Within GGA-PBEsol, Zn3Ga2Se6 (space group R3) (uniaxially strained by +2% along [0001], zero transverse strain) (remark: doubtful) is found to have an average high-frequency dielectric constant of 7.587 and a long-wavelength refractive index n∞ averaged over polarisation directions of 2.755.

Mg2Cd2SSe3 (space group P3m1) ((11-20) biaxial strain, ε = +1%) was studied in WC, where its volume per atom equals 26 A^3/atom.

Within DD-r2SCANH, Mg2HgZn2Te5 (space group R3m) ([0001]–[11-20] shear strain: +6.75%) is found to have a calculated bandgap energy of 1.7 eV.

Within GGA-PBEsol, Hf2V3Co (space group R-3m) (uniaxially strained by +2% along [11-20], zero transverse strain) (remark: without LO-TO splitting) is found to have a maximum zone-center phonon frequency (no LO-TO splitting) of 319 cm^-1.

ScAlO3 (space group R-3) was studied in GGA-PBEsol, where its long-wavelength refractive index n∞ averaged over polarisation directions equals 2.043 and its birefringence (ne − no) equals -0.058.

Ti3CrN4 (space group Pm-3m) was studied in PBEsol+SOC, where its average DOS within approximately ±0.4 eV of the Fermi level equals 0.429 states/eV per atom, its highest spin moment of any atom equals 2.291 Bohr magnetons and its maximum absolute local orbital moment equals 0.026 Bohr magnetons.

Within MS-PBEl, Ga2AlNSb2 (space group P3m1) is found to have an average DOS within approximately ±0.2 eV of the Fermi level of 0.198 states/eV per atom.

Within GGA-PBEsol, AuCu3Zn4 (space group P4/mmm) is found to have a calculated bandgap energy of 0.0 eV.

Within r²SCAN, wolframite-type nickel tungstate ((100) biaxial strain, ε = -1.5%) (remark: not the ground state) is found to have a softest optical mode frequency at q = 0 (negative if unstable) of 100.4 cm^-1.

Within BLYP, BaSc2O2 (space group I4/mmm) is found to have an E_f of -2.4 eV/atom.

CdGaSbTe (space group R3m) was studied in LDA, where its elastic tensor component C44 equals 19.93 GPa, its Poisson's ratio (Hill) equals 0.300, its longitudinal wave velocity of the polycrystalline aggregate equals 3.674 km/s, its transverse acoustic velocity vT in polycrystalline form equals 1.962 km/s and its Debye temperature ΘD from the average sound velocity equals 209.5 K.

lithium rubidium sulfate (RbLiSO4) (space group F-43m) was studied in GGA-PBEsol (remark: doubtful), where its hole effective mass (harmonic mean over directions) equals 2.636 m_0.

Within GGA-PBEsol, PdNiGa2 (space group P4/mmm) is found to have an elastic tensor component C13 of 153.6 GPa, an elastic tensor component C33 of 189.4 GPa, an elastic tensor component C44 of 63.72 GPa, a polarization-averaged intraband plasma energy of 6.886 eV, a Drude ħω_p (ab-plane component) of 6.929 eV and a Drude plasma energy ħω_p along the c axis of 6.800 eV.

Within PET-MAD-S 1.6 (machine-learned potential), C4Nb7Mo (space group P3m1) is found to have an E_f of -0.6 eV/atom.

BiTlSe3 (space group R3m) was studied in HSE06+D3(BJ), where its volume per atom equals 26 A^3/atom.

GdY3Ir6Ga2 (space group R3m) was studied in r²SCAN, where its average DOS within approximately ±0.4 eV of the Fermi level equals 0.579 states/eV per atom, its spin polarization P close to the Fermi level equals 2.04 %, its highest zone-center phonon frequency of the computed cell equals 268.9 cm^-1, its highest spin moment of any atom equals 7.097 Bohr magnetons and its mixing enthalpy with respect to R-3m Y2Ir3Ga and R-3m Gd2Ir3Ga equals 1.209 meV/atom.

CaBiSbTiO6 (space group R3) was studied in rev-vdW-DF2+U (remark: doubtful: the cell and its end members may not have kept one structure), where its mixing enthalpy with respect to R3 CaBi2TiO6 and R3 CaSb2TiO6 equals 19.06 meV/atom.

Within HSE, divanadium carbide (V2C) (space group R-3m) (cell parameters taken from Mo2C) is found to have a calculated bandgap energy of 0.0 eV. Experimentally, unstrained VC0.5 (alloy, orthorhombic, Pbcn) has a band gap of 0 eV (a metal, no gap).

Within vdW-DF3-opt1, orthorhombic ruthenium diboride ((100) biaxial strain, ε = +0.5%) is found to have a volume per atom of 9 A^3/atom. In experiments on unstrained RuB2 (Pmmn), the volume is 8.97 Å³/atom (diffraction).

Within optPBE-vdW, HfZr3N4 (space group Pmmm) is found to have a calculated bandgap energy of 0.0 eV.

PdAuZn (space group I4mm) was studied in r²SCAN, where its unit cell dimension a equals 2.945 angstrom, its lattice parameter c equals 10.51 angstrom, its density equals 13.43 g cm⁻³, its mean nearest-neighbour distance equals 2.628 angstrom, its distance from palladium to the closest atom in its first coordination shell equals 2.587 angstrom and its maximum first-shell Pd–neighbour separation r_max equals 2.945 angstrom.

Cu3ZnAl2 (space group P4/mmm) was studied in HISS, where its bulk modulus B equals 121 GPa.

Li2AgBiS4 (space group I-42m) was studied in PBEsol+D3(BJ), where its E_f equals -0.6 eV/atom.

Within vdW-DF-cx, Co2PtPdSi2 (space group P4mm) (ε_[110] = +0.75%, uniaxial) is found to have a volume per atom of 13 A^3/atom.